DFT results

| Formula | Symmetry | Case | expt. | Functional | Remark | Result |
|---|---|---|---|---|---|---|
| Rb5Li6B11O22 | C2 | on the r2SCAN structure | - | QSGW with the vertex | - | calculated band-gap energy 9.28 eV |
| L10 PtHg | - | - | a = 2.971, c = 3.825 Å (diffraction) | r²SCAN | - | a-axis length 2.999 angstrom; unit-cell edge length c 3.917 angstrom |
| LaTe3 | Cmcm | - | - | RPBE | it relaxed far from the starting structure | formation energy -1.05 eV per atom |
| YBCO (Ba2YCu3O7) | - | - | - | revTPSS | - | spin moment at the Cu site 0.00 μ_B |